{"formula": "orthorhombic ordered PbS₀.₂Se₀.₈", "sg": "Immm", "xc": "PBE", "Debye characteristic temperature from elastic data [K]": 201.7}
{"formula": "monoclinic GaFe₂N(100) surface", "sg": "P2₁", "case": "8.1 Å thick film", "xc": "PBEsol", "net magnetization [Bohr magnetons per atom]": 0.56}
{"formula": "cubic GaBaLi₃Te₄", "sg": "P4̄3m", "case": "neutral Te on the Li site (Te_Li), 36-atom simulation cell", "xc": "PBEsol", "net μ_spin per cell [μ_B]": 1, "largest local magnetic moment (spin contribution) [μ_B]": 0.211}
{"formula": "Si(111) surface", "case": "9.5-Å-thick slab passivated with hydrogen", "xc": "PBE", "valence band maximum below the vacuum level [eV]": 4.84}
{"formula": "tetragonal Ga₃As₂Sb(100) surface", "sg": "I4̄m2", "case": "8.4 Å thick film", "xc": "BLYP", "valence band maximum below the vacuum level [eV]": 4.34}
{"formula": "chalcopyrite CuInSe2", "sg": "I-42d", "case": "(110) surface, 8.3 Å film", "xc": "PBE", "valence band maximum below the vacuum level [eV]": 5.01, "observed": "CuInSe2 (I-42d): ionisation energy 5.65 eV (single crystal, (011) face, photoelectron spectroscopy)"}
{"formula": "sinoite (Si₂N₂O)", "case": "(010) slab, 8.3 Å thick film", "xc": "MACE-MPA-0+D3(BJ) (machine-learned potential)", "E_surf [J/m²]": 2.24}
{"formula": "monoclinic ordered Zr₀.₅Ti₀.₅O₂(001) surface", "sg": "P2/c", "case": "5.1 Å thick film", "xc": "PBEsol", "CBM depth below vacuum [eV]": 3.32}
{"formula": "trigonal Cd₂CaP₂(112̄0) surface", "sg": "P3̄m1", "case": "8.6 Å thick film", "xc": "r²SCAN", "E_surf [J/m²]": 0.84}
{"formula": "Ga7AlAs8", "sg": "Pm", "case": "neutral As vacancy (site 6 of 6), 32-atom cell", "xc": "r²SCAN", "average outward displacement of the defect's nearest neighbors [angstrom]": -0.196, "maximum change in position of a host atom [angstrom]": 0.728}
{"formula": "trigonal In₃NiPd(112̄0) surface", "sg": "P3m1", "case": "6.7 Å thick film", "xc": "PET-OMat-S (machine-learned potential)", "E_surf [J/m²]": 0.77}
{"formula": "tetragonal HfO₂(100) surface", "sg": "P4₂/nmc", "case": "8.9 Å thick film", "xc": "RPBE", "remark": "doubtful: it includes the strain energy of another functional's geometry", "E_surf [J/m²]": 1.16}
{"formula": "cubic SrF2", "sg": "Fm-3m", "case": "(111) surface, 13.5 Å film", "xc": "rSCAN", "remark": "doubtful: it includes the strain energy of another functional's geometry", "E_surf [J/m²]": 0.45, "observed": "surface energy 0.42 J/m² (single crystal, (111) face, cleavage)"}
{"formula": "Pt4GeSi", "sg": "C2/m", "xc": "PBE", "formation enthalpy [eV atom⁻¹]": -0.54}
{"formula": "Al", "case": "substitutional Cd (Cd_Al), 1.85% Cd-doped", "xc": "PBEsol", "remark": "doubtful: the k-mesh, or the interpolation on it, may be too coarse", "density of states within about 0.4 eV of the Fermi energy [states/eV per atom]": 0.349}
{"formula": "orthorhombic WTe₂", "xc": "PBE+D3(BJ)", "cell length a [angstrom]": 3.484, "cell parameter along the b axis [angstrom]": 6.264, "cell parameter along the c axis [angstrom]": 13.62, "calculated density [g/cm3]": 9.809, "mean NN distance [angstrom]": 2.747, "mean layer spacing [angstrom]": 6.812, "observed": "a = 3.496, b = 6.282, c = 14.073 Å (orthorhombic Td, earlier experimental lattice parameter, on the paper's own axes), density 9.43 g/cm³ (orthorhombic, 298 K)"}